HfSiC2 (P3m1, no. 156), uniaxially strained by +1% along [1-100]; DFT-PBEsol; lowest zone-centre optic mode frequency (negative when imaginary): 161.5 cm-1; lattice thermal conductivity at 300 K, averaged over x, y and z: 41.45 W/mK; lattice contribution to the thermal conductivity normal to the c axis at 300 K: 47.87 W/mK; average κ_L at 300 K (isotopically pure): 42.46 W/mK
ordered GaSb0.5P1.5 (I-4m2, no. 119); DFT-PBEsol; near-Fermi-level density of states (DOS, window half-width ≈ 0.2 eV): 0.440 states/eV per atom
cubic zirconium carbide; DFT-PBEsol; density: 6.741 g/cm3; average nearest-neighbor distance: 2.334 Å; lattice constant a: 4.668 Å; average of the 6 shortest interatomic distances from the Zr site: 2.334 Å [expt.: density = 6.7 g/cm³ (theoretical density), a = 4.7 Å]
cubic boron arsenide, (111) in-plane biaxial strain of +0.8%; MS2; average electron effective mass: 0.30 mₑ
TaMo2 (P-3m1, no. 164); DFT-r2SCAN; phonon-induced electrical resistivity parallel to the basal plane at 300 K: 4.980 μΩ·cm; e-ph resistivity at 300 K (I ∥ c): 4.562 μΩ·cm; λ: 0.247; electron mean free path at 300 K: 17.82 nm
Ti3HfCN3 (P4mm, no. 99); SevenNet-0 (machine-learned potential) (remark: without LO-TO splitting); ω_max(Γ): 604 cm-1
GaB2N2P (P3m1, no. 156); DFT-PBE; average electron effective mass: 0.42 mₑ
cubic sodium sulfide; DFT-PBEsol; polycrystalline Poisson's ratio ν (Hill average): 0.245; longitudinal sound velocity v_l (polycrystalline): 5.354 km/s; transverse sound velocity v_t of the polycrystalline aggregate: 3.112 km/s; Debye temperature (elastic): 362.3 K
rock-salt calcium selenide (Fm-3m, no. 225), under 2 GPa pressure; PBE0@PBE; calculated minimum direct energy gap: 4.769 eV [expt.: CaSe (Fm-3m) at ambient pressure: smallest direct gap = 4.9 eV]
Rb2O6IBr (R3m, no. 160); DFT-HSE06 (remark: doubtful: it includes the strain energy of another functional's geometry); ΔH_mix relative to RbO3Br (R3m) and RbO3I (R3m): 7.002 meV atom⁻¹
TiAgRu2 (I-4m2); PET-OMat-S (machine-learned potential); compression modulus: 196 GPa
Nb (Im-3m); DFT (LDA); compression modulus: 190 GPa [expt.: bulk modulus = 175.7 GPa (isothermal, diamond anvil cell XRD)]
MgHgS2 (P-4m2); MS2; average electron effective mass: 0.18 mₑ
ordered CuI0.75Br0.25 (P-43m, no. 215); GFN1-xTB (tight binding); hole effective mass m_h* harmonically averaged over directions: 1.045 mₑ; Hill-averaged shear modulus G_H: 16.61 GPa; Young's modulus E in the Hill approximation: 45.12 GPa; max. Γ phonon freq. (computed cell): 186.0 cm-1; ΔH_mix relative to CuBr (F-43m) and CuI (F-43m): 4.467 meV atom⁻¹; polycrystalline Poisson's ratio ν (Hill average): 0.358
silica (SiO2) (I41/amd, no. 141); PW91 (remark: doubtful: it includes the strain energy of another functional's geometry); energy relative to the rutile phase: 47.40 meV atom⁻¹
AuInBi (P4/nmm), on the lattice of AuInSb; rSCAN; near-Fermi-level density of states (DOS, window half-width ≈ 0.2 eV): 0.365 states/eV per atom
YAlN2 (P3m1, no. 156); DFT-PBEsol; compression modulus: 138 GPa
wurtzite zinc sulfide (P63mc, no. 186), (0001) plane strained biaxially by +3%, remaining dimensions unchanged; DFT-PBEsol; average nearest-neighbor distance: 2.354 Å; shortest S nearest-neighbour distance: 2.354 Å; distance from S to its farthest first-shell neighbor: 2.370 Å
ordered In0.5Al0.5P (P-4m2, no. 115), uniaxially strained by -1.2% along [100]; DFT-r2SCAN; mean atomic volume: 22.8 Å^3/atom
fcc Ir (Fm-3m); DFT-PBEsol; elastic stiffness coefficient c44: 285.8 GPa; unscreened plasma energy averaged over polarisation directions: 10.73 eV; ρ_0λ averaged over transport directions: 3.674 10⁻¹⁶ Ω m²; polycrystalline Poisson's ratio ν (Hill average): 0.238; longitudinal sound velocity v_l (polycrystalline): 5.609 km/s; transverse sound velocity v_t of the polycrystalline aggregate: 3.290 km/s [expt.: C44 = 256 GPa (fcc, 298 K), Poisson's ratio = 0.26 (fcc, 293 K), longitudinal speed of sound = 5.444 km/s (298 K, quasi-isotropic), transverse speed of sound = 3042 m/s (polycrystal, 293 K); Ir (Fm-3m): product of resistivity and mean free path = 3.8 10⁻¹⁶ Ω m² (film, 295 K, by Fuchs' model, Fuchs-Sondheimer fit of resistivity against thickness)]
B2 MgY (Pm-3m); DFT-PBEsol; density: 3.542 g/cm3; average nearest-neighbor distance: 3.255 Å; lattice constant a: 3.758 Å; average of the 8 shortest interatomic distances from the Y site: 3.255 Å [expt.: a = 3.8 Å (cubic, phase in as-cast multiphase Mg-Ca-Mn-Zr-Y alloy, XRD)]
fluorite-type niobium dihydride (Fm-3m, no. 225), uniaxially strained by -1.2% along [001]; DFT-r2SCAN; electron-phonon resistivity at 300 K: 13.2 μΩ·cm
Pt2Al3 (P-3m1, no. 164); DFT-PBE; mean atomic volume: 16.4 Å^3/atom
Ga2AlP3 (I-4m2, no. 119); HSE06@PBE; calculated E_g: 2.26 eV